Computed values

crystal, space group, case, theory, calculated maximum bandgap in the neighbourhood of the Fermi energy [eV], calculated electronic gap between occupied and empty levels [eV], experimental value
BaH2, Fm-3m, "Sr substituting for Ba, 1 in 16", HSE06@PBE, 2.069, 2.069, -
cubic zinc monosulfide, -, "neutral vacant sulfur site (Va_S), periodic cell with 32 atoms", HSE06@PBE, 2.987, 2.987, "undoped ZnS (sphalerite, F-43m): band gap = 3.6 eV (at Γ)"
HfTiZr2O8, I-42m, "neutral vacant oxygen site (Va_O) (4-fold site), periodic cell with 24 atoms", PBEsol, 2.575, 0.525, -
CsBe2BO3F2, R32, -, B3LYP, 7.884, 7.884, optical gap = 8.23 eV (UV absorption edge)